Computed values

According to r²SCAN, ZnBiBa2O6 (Fm-3m) has a net spin moment of 0.10 μ_B/atom.
According to HSEsol, Cu11Hg6CdSn5BTe24 (P1) has a net spin moment of 0.00 μ_B/atom.
At the r2SCANh level, Fe2Mo3O12 (Pbcn) shows a net spin moment of 0.00 μ_B/atom.
According to r2SCANh, NiMg3O4 (Cm) (remark: the magnetic order is undecided) has a net spin moment of 0.00 μ_B/atom.
According to r²SCAN, Al3CuPd2 (P-3m1) has a net spin moment of 0.00 μ_B/atom.
According to r²SCAN, ordered Cs0.5K0.5Ca3SiAs (P2/m) has a net spin moment of 0.00 μ_B/atom.
According to r²SCAN, W4Cd3Se8Cl6 (P312) has a net spin moment of 0.00 μ_B/atom.
At the r²SCAN level, Co2Fe3Si5 (P2_12_12_1) shows a net spin moment of 0.33 μ_B/atom. In the lab, Co0.4Fe0.6Si (alloy, P213) shows a saturation moment per atom of 0.105 μB.